Simulation summary

Calculations on intermetallic Rh5Al [P4/mmm] with LAK yield a volume of 14.3 Å³ per atom.
Calculations on the magnesium beryllium mercury sulfide MgBeHg2S4 [I-42m] with HSE yield a volume of 21.6 Å³ per atom.
Calculations on In6As5N [P31m] with GGA-PBEsol yield a volume of 25.5 Å³ per atom.
Calculations on 2H-Si with DFT-LDA yield a volume of 19.6 Å³ per atom. In the lab, Si (Fd-3m) shows a volume of 20.02 Å³/atom (diffraction).